Simulation summary

YHg in Pm-3m was studied in PBEsol, where its volume equals 25 Å³ per atom. Experimentally, it has a volume of 24.96 Å³/atom (diffraction).
Within MACE-MPA-0 (machine-learned potential), MoNb2CN2 in P-6m2 is found to have a volume of 11 Å³ per atom.
Within PBEsol, Sr2TiSnO6 in P4/mmm is found to have a volume of 13 Å³ per atom.
CdPb3STe3 in Pmm2 was studied in PET-MAD-S 1.6 (machine-learned potential), where its volume equals 41 Å³ per atom.